## hcp elemental thallium
PBE results
V/N: 31 Å³/atom
experimental value: volume = 28.57 Å³/atom (297 K, diffraction)

## Ni4Co2FeMn [Pmm2]
PET-OMat-S (machine-learned potential) results
bulk modulus K: 175 GPa

## ScLuSi2O7 [C2], sheared by +3.6% between the [010] and [001] axes
WC results
average electron effective mass: 2.07 m₀

## Nb3Si [I-4], -0.75% isotropic strain within the (001) plane
PBE results
V/N: 17 Å³/atom
experimental value: unstrained Nb3Si (Pm-3m): volume = 18.79 Å³/atom (diffraction)